At the DFT-HSE06 level, intermetallic Ti$_3$In in P4/mmm, #123 (remark: doubtful: it includes the strain energy of another functional's geometry) shows an energy of formation of -0.10 eV per atom.
Experimentally, BiNbO4 (P-1) has a volume of 13.55 Å³/atom (diffraction). According to r²SCAN+D3(BJ), bismuth orthoniobate (BiNbO$_4$) in C2/c, #15 has a volume of 13.0 Å³ per atom.
At the GAM level, hcp indium metal (relaxed from Cmcm) (remark: doubtful) shows an energy relative to the I4/mmm structure of -3.51 meV/atom.
At the vdW-DF3-opt2 level, magnesium silver telluride (MgAg$_2$Te$_2$) in P$\bar{3}$m1, #164 shows an energy of formation of -0.32 eV per atom.
At the MACE-MPA-0 (machine-learned potential) level, intermetallic VMo$_3$ in P4/mmm, #123 shows a volume of 15.2 Å³ per atom.
According to DFT-PBEsol, intermetallic Ba$_3$Ca in P$\bar{6}$m2, #187 has a volume of 53.0 Å³ per atom.
At the PET-OMat-S (machine-learned potential) level, TaAsP in P4/nmm shows an elastic constant C44 of 68.92 GPa, a Poisson's ratio (Hill average) of 0.312, a longitudinal speed of sound in a polycrystal of 4.721 km/s, a transverse speed of sound in a polycrystal of 2.469 km/s and an elastic Debye temperature of 323.6 K.
At the MS-PBEl level, Cu3Au-type Pt$_3$Ti shows an energy of formation of -0.96 eV per atom.
According to DFT-PBEsol, intermetallic HfRh$_2$Zn in Fm$\bar{3}$m, #225 (with the lattice vectors of HfAu$_2$Zn) has an electron-phonon coupling constant λ of 0.201 and an electrons' mean free path at 300 K of 14.09 nm.
At the rVV10 level, Si$_3$GeTe$_4$I$_4$ in P1, #1 (under biaxial strain of -0.75% in the (010) plane) (remark: without LO-TO splitting) shows a top optical phonon of 452 cm⁻¹.
When GaNiFe2 (Fm-3m) is measured, the volume is 12.07 Å³/atom (diffraction). According to r²SCAN+rVV10, GaNiFe$_2$ inverse Heusler alloy has a volume of 11.6 Å³ per atom.
According to DFT-r2SCAN, barium gold arsenide (BaAuAs) in P$\bar{6}$m2, #187 has a volume of 27.6 Å³ per atom.
At the DFT-PBEsol level, intermetallic Rh$_3$Ir in Pm$\bar{3}$m, #221 (+3% uniaxial deformation along [001], cell otherwise fixed) shows a lowest optical phonon at the zone centre (negative if imaginary) of 141.1 cm⁻¹.
According to SevenNet-l3i5 (machine-learned potential), CaFe2S4 in I4/m (remark: without LO-TO splitting) has a top optical phonon of 483 cm⁻¹.
At the DFT-r2SCAN level, intermetallic YHfAu$_4$ in P4/mmm, #123 shows an energy of formation of -0.76 eV per atom.
According to r²SCAN+D3(BJ), VMoS$_2$Se$_2$ in P3m1, #156 (under 4 GPa) (remark: without LO-TO splitting) has a top optical phonon of 447 cm⁻¹.
At the DFT-r2SCAN level, RbRhTe2 in R3m (remark: doubtful: two programs disagree under PBEsol) shows an energy of formation of -0.73 eV per atom.
At the DFT (LDA) level, HfLiNO in Pmmn, #59 shows a mean electron mass of 0.57 electron masses.
According to vdW-DF3-opt2, MgPb$_2$SSe$_2$ in Imm2, #44 has a mean electron mass of 0.21 electron masses.
At the DFT-r2SCAN level, Al$_2$GaBSb$_4$ in Pm, #6 shows a calculated band gap of 0.43 eV.
At the DFT (LDA) level, NiSbSe in Pmn2$_1$, #31 (with the lattice vectors of CuSbSe) shows a density of states within about 0.2 eV of the Fermi level of 0.622 states/eV per atom.
At the DFT-PBEsol level, intermetallic Pt$_2$AgAu$_5$ in I4/mmm, #139 (-2% [110] uniaxial strain) shows a lowest optical phonon at the zone centre (negative if imaginary) of 58.25 cm⁻¹.
According to DFT-PBEsol, intermetallic TaRhNi$_4$ in F$\bar{4}$3m, #216 (under biaxial strain of -1.5% in the (001) plane) (remark: without LO-TO splitting) has a top optical phonon of 455 cm⁻¹.
At the HISS level, intermetallic CaMgAgLa in Imm2, #44 shows a density of states within about 0.4 eV of the Fermi level of 0.668 states/eV per atom and an energy of mixing from CaMg2La and CaAg2La in the Fm-3m structure of 41.56 meV/atom.